Computed values

## HfWO5 (space group Pmm2)
PET-OMat-S+D3(BJ) (machine-learned potential) results
compression modulus: 181 GPa

## WAsBr (space group Pm, No. 6)
r2SCAN meta-GGA results
DOS near E_F (about ±0.4 eV): 0.392 states/eV per atom

## Cu2WP2Cl2 (space group Fmm2, No. 42)
PBE+D3(BJ) results
remark: without LO-TO splitting
top zone-centre optical mode: 450 cm-1

## monoclinic InNbO4, tin dopant on a niobium site, 1 in 4
r2SCAN meta-GGA results
total magnetization of the cell: 1 Bohr magnetons
max. atomic spin moment m_s: 0.230 Bohr magnetons

## wurtzite InN
DFT (PBEsol) results
V/N: 15.5 Å^3/atom
expt.: volume = 15.39 Å³/atom (diffraction)

## MgCr2O4 (space group I41/amd), neutral Cr vacancy, 28-atom cell
DFT (PBE) results
total magnetization of the cell: 2.02 Bohr magnetons
max. atomic spin moment m_s: 3.013 Bohr magnetons

## CsKAg4Cl4IBr (space group Pm, No. 6)
AM05 results
electron effective mass m*: 0.48 mₑ

## ordered GaAs0.5Sb0.5 (space group P3m1, No. 156), neutral antimony-on-arsenic antisite defect, 36-atom cell, from the pure elements
DFT-LDA results
remark: doubtful: it includes the strain energy of another functional's geometry
formation enthalpy: 0.01 eV

## MgMo4Al (space group C2/m, No. 12), neutral molybdenum-on-magnesium antisite defect, 36-atom cell
DFT (PBEsol) results
DOS near E_F (about ±0.4 eV): 0.760 states/eV per atom

## B19 TiPt (001) surface (space group Pmma, No. 51), 4.8 Å film
MACE-MPA-0 (machine-learned potential) results
surface energy: 1.55 J m⁻²

## MgSiN2 (11-20) surface (space group R-3m, No. 166), 4.2 Å film
r2SCAN meta-GGA results
electron affinity: 3.24 eV

## β-Sn3N4 (0001) surface, 8.6 Å film
DFT (PBEsol) results
ionization energy: 5.79 eV
expt.: Sn3N4 (Fd-3m): ionisation energy = 5.9 eV (film)

## MgCdSSe (space group P3m1, No. 156)
DFT (PBE) results
formation energy from the elements: -0.98 eV per atom

## Ta4Nb2CN2 (space group P1)
RPBE results
remark: doubtful: it includes the strain energy of another functional's geometry
formation energy from the elements: -0.75 eV per atom

## GeO2 (001) surface (space group I4_1/amd, No. 141), 11.4 Å film
DFT (PBE) results
vacuum work function: 6.90 eV
expt.: GeO2 (rutile, P42/mnm): work function = 5.5 eV

## GaB3SbP3 (space group R3m, No. 160)
DFT (PBEsol) results
calculated band gap: 0.00 eV

## Li2PdAl (space group F-43m), Hg substituting for Al, 1 in 8
SCAN results
remark: doubtful: it includes the strain energy of another functional's geometry
ΔE_sub: 0.42 eV

## NbMoPd2Si2 (space group Pmn2_1, No. 31)
PET-OMat-S (machine-learned potential) results
formation energy from the elements: -0.55 eV per atom

## Pd3Au (space group Fm-3m, No. 225)
PET-MAD-S 1.6 (machine-learned potential) results
formation energy from the elements: 0.01 eV per atom

## MnCoNi2 (space group Pmmm)
DFT-LDA results
remark: not the ground state; doubtful
magnetization M: 1.01 μB per atom

## orthorhombic MgGeN2 (100) surface (space group Pna2_1, No. 33), 5.5 Å film
DFT (PBEsol) results
surface energy: 1.65 J m⁻²

## zinc-blende AlAs (space group F-43m), (110) surface, 4.0 Å film
DFT (PBEsol) results
calculated band gap: 1.85 eV
expt.: bulk AlAs (F-43m): band gap = 2.15 eV (300 K)

## monoclinic CuF2 (001) surface, 11.7 Å film
RPBE results
remark: doubtful: it includes the strain energy of another functional's geometry
surface energy: 0.32 J m⁻²

## PtCu2 (space group P21/m), (100) surface, 8.9 Å film
PET-OMAD-S (machine-learned potential) results
surface energy: 1.98 J m⁻²